DFT results

BaSrMn2O6 (space group P-6m2), spins alternating (0001) planes by SCAN -> maximum local spin moment 2.626 μ_B
1H-CaAlSi (space group P-6m2), +1.5% biaxial strain parallel to (0001) by PBE+rVV10L -> calculated electronic band gap 0.0 eV; vs measured: unstrained CaAlSi (P-6m2): band gap 0 eV (a metal, no gap)
hexagonal sodium nickel oxide (space group P6_3/mmc) by DFT-PBEsol -> average volume per atom 12 Å^3/atom; vs measured: NaNiO2 (C2/m): volume 9.98 Å³/atom (diffraction)
β-Sn (space group I41/amd), +2% biaxial strain in the (001) plane, other dimensions held by GFN1-xTB (tight binding) -> frequency of the lowest Γ-point optical mode (negative values denote imaginary frequencies) -53.83 cm^-1
gallium antimonide, at p = 2 GPa by DFT (LDA) -> enthalpy difference with respect to the R-3m structure -307.2 meV per atom
monoclinic Ga2AlP3 (space group Cc), under uniaxial strain of +2.25% in the [001] direction by DFT-PBEsol -> calculated electronic band gap 1.4 eV
tetragonal WMoO6 (space group P4/n), -1.2% biaxial strain parallel to (001) by RPBE -> calculated Eg^dir 0.898 eV
tetragonal thallium indium ditelluride by GLLB-SC -> reciprocal of the direction-averaged inverse hole effective mass 0.477 m_e